{"formula": "hexagonal SrIr5", "sg": "P6/mmm", "xc": "HSE06", "N(E) within ~0.2 eV of EF [states/eV per atom]": 0.979}
{"formula": "rhombohedral Zn5STe4", "sg": "R3m", "xc": "PBEsol", "θD from the mean sound velocity [K]": 237.7}
{"formula": "monoclinic InSn3C3N", "sg": "Pm", "xc": "PBEsol", "computed band gap Eg [eV]": 0.49}
{"formula": "TiAu2", "sg": "I4/mmm", "case": "+1.2% biaxial strain in the (100) plane", "xc": "HSE06", "V/N [A^3/atom]": 17.0, "experiment": "unstrained TiAu2 (I4/mmm): volume 16.74 Å³/atom (diffraction)"}
{"formula": "cubic K2SnH6", "sg": "Fm-3m", "xc": "r2SCAN0", "V/N [A^3/atom]": 15.3}
{"formula": "monoclinic Ba2Sc2O5", "sg": "C2/m", "xc": "r²SCAN", "wavenumber of the lowest-lying optical phonon at the Brillouin zone centre (negative if imaginary) [1/cm]": 83.38, "one-third of the trace of the high-frequency dielectric tensor": 3.858, "orientationally averaged refractive index in the long-wavelength limit": 1.964}
{"formula": "orthorhombic Cu2MgGeS2Te2", "sg": "Fmm2", "xc": "evGW0@r2SCAN", "computed band gap Eg [eV]": 0.93}
{"formula": "Cu3Ti", "sg": "Fm-3m", "xc": "HSE06", "N(E) within ~0.2 eV of EF [states/eV per atom]": 0.610, "mean carrier speed at the Fermi energy [10⁵ m/s]": 4.427}